DFT results

(100)-oriented orthorhombic CoPdGe2 surface (Pmn2_1), 10.2 Å thin film
functional: PBEsol
mean NN distance: 2.345 Å
film thickness t from the outermost nuclear positions: 8.568 Å
minimum nearest-neighbour distance: 2.266 Å

zinc-blende TlBi
functional: PBEsol+D3
near-Fermi-level density of states (DOS, window half-width ≈ 0.2 eV): 0.245 states/eV per atom
average Fermi velocity: 7.009 10⁵ m/s

tetragonal HfZrSi2O8 (I-4m2)
functional: PBEsol
remark: doubtful
calculated electronic band gap: 4.8 eV

WMoSe2Te2, sheet
functional: revPBE
electron effective mass m*: 0.47 m_0

β-Si3N4
functional: HSE03
calculated width of the largest electronic gap close to E_F: 5.510 eV
calculated gap between the highest occupied and lowest unoccupied levels: 5.510 eV
observed: Si3N4 (amorphous): band gap = 5.0 eV (approximate value)

tetragonal MnCoAl2 (P4/mmm)
functional: PBEsol
near-Fermi-level density of states (DOS, window half-width ≈ 0.2 eV): 0.470 states/eV per atom
average Fermi velocity: 3.617 10⁵ m/s
spin polarization ratio near the Fermi energy: -2.74 %
largest single-site spin moment (m_max): 2.070 Bohr magnetons

(11-20)-oriented rhombohedral Al2AsBi surface (R3m), 4.3 Å thin film
functional: PBE
IP: 5.1 eV

rhombohedral TaCo2 (R-3m), neutral Co vacancy (V_{Co}) (site 2 of 2), in-plane strain: +1% biaxial, plane: (111), cell size: 24 atoms, μ_Co at the Co-rich limit
functional: PET-OMat-S (machine-learned potential)
E_form: 1.9 eV

tetragonal YSc2InN4 (I-4m2), at a (001) biaxial strain of -0.75%
functional: HSE06
calculated width of the largest electronic gap close to E_F: 1.733 eV
calculated gap between the highest occupied and lowest unoccupied levels: 1.733 eV

(100)-oriented tetragonal ordered Si1.5Ge0.5C surface (I-4m2), 6.5 Å thin film
functional: PBEsol
γ_surf: 1.4 J/m²

SnMoS4, Ta at the Mo position (Ta_{Mo}) in a sheet, 25% Ta substitution
functional: PBEsol
near-Fermi-level density of states (DOS, window half-width ≈ 0.4 eV): 0.400 states/eV per atom

zinc-blende GaP (F-43m), Sb substituting for P, 1 in 16
functional: HSE06@PBE
calculated width of the largest electronic gap close to E_F: 1.977 eV
calculated gap between the highest occupied and lowest unoccupied levels: 1.977 eV
observed: undoped GaP (cubic, F-43m): band gap = 2.26 eV (300 K)

tetragonal HfO2 (P4_2/nmc), neutral O vacancy (V_{O}), periodic cell with 24 atoms
functional: r²SCAN
mean outward NN displacement Δr around the defect: -0.041 Å
maximum host-atom displacement: 0.075 Å

cubic Ba2ZrTiO6 (Fm-3m)
functional: WC
calculated width of the largest electronic gap close to E_F: 2.298 eV
calculated gap between the highest occupied and lowest unoccupied levels: 2.298 eV
observed: Ba2ZrTiO6 (alloy, Pm-3m): band gap = 3.3 eV (diffuse reflectance)

NiAs-type CrTe
functional: PBE
magnetization M: 1.9 μB per atom
observed: saturation moment per atom = 1.23 μB (NiAs type)

monoclinic Sn2SSe2Te (Pm), sheet, 1 layer thick
functional: r2SCAN+rVV10
remark: doubtful: it includes the strain energy of another functional's geometry
ΔH_f: -0.3 eV per atom

(110)-oriented tetragonal Fe2CoPd surface (P4/mmm), 5.7 Å thin film
functional: PBEsol
γ_surf: 2.4 J/m²

(100)-oriented monoclinic ordered Hf0.5Zr0.5O2 surface (P2_1), 15.1 Å thin film
functional: HSE06@PBE
calculated electronic band gap: 5.4 eV

Cu15Al4 (P4/mmm), Li substituting for Cu (site 5 of 6), 6.67% Li
functional: PBE
near-Fermi-level density of states (DOS, window half-width ≈ 0.4 eV): 0.313 states/eV per atom

Cu2Sb-type MnAlGe
functional: PBEsol
magnetization M: 0.6 μB per atom
observed: saturation moment per atom = 0.567 μB (Cu2Sb type, spontaneous moment)

orthorhombic ordered Hf0.25Zr0.75Al3 (Amm2)
functional: SevenNet-0 (machine-learned potential)
ΔH_f: -0.5 eV per atom

CdBrI, sheet, -0.8% in-plane biaxial strain
functional: PBEsol+D3
remark: doubtful
conduction band minimum below the vacuum level: 3.8 eV

Janus PtSSe
functional: PBE+D3(BJ)
atomic volume: 18 Å^3/atom

alpha-HfNCl
functional: r2SCAN+rVV10
calculated direct band gap: 2.565 eV
observed: HfNCl (R-3m): smallest direct gap = 4.0 eV (powder, optical spectroscopy)